Simulation summary

| Formula | Symmetry | System | Method | Remark | Result | experimental value |
|---|---|---|---|---|---|---|
| Cl2F2Ru | Cmmm | - | HISS | not the ground state | maximum local spin moment 1.394 μB | - |
| Cu2GaInS4 | I-42m | - | DFT-PBEsol | - | bulk modulus K 82 GPa | - |
| InS3Sb | Cmc2_1 | - | HSE06+D3 | - | calculated band gap 1.34 eV | - |
| Ge2SSn2Te3 | P4mm | - | DFT-r2SCAN | - | density 5.844 g/cm³; average nearest-neighbor distance 2.776 angstrom; unit-cell parameter a 4.285 angstrom; unit-cell edge length c 12.34 angstrom; ⟨d_NN⟩ (Ge site, 6-fold coordination) 3.038 angstrom | - |
| NiAs-type SV | P6_3/mmc | - | DFT-HSE06 | - | average DOS within approximately ±0.2 eV of the Fermi level 0.597 states/eV per atom; mean Fermi speed 4.477 10⁵ m/s | - |
| InAlTe2 | I4/mcm | started as C2/c | PET-MAD-S 1.6 (machine-learned potential) | - | V/N 31.4 Å3/atom | - |
| SO3 | P21/c | -2% uniaxial strain along [001] | rev-vdW-DF2 | - | V/N 12.9 Å3/atom | unstrained SO3 (P21/c): volume = 13.78 Å³/atom (diffraction) |
| HfO3Pb | P4mm | - | DFT (LDA) | - | CBM effective mass 0.29 m0 | - |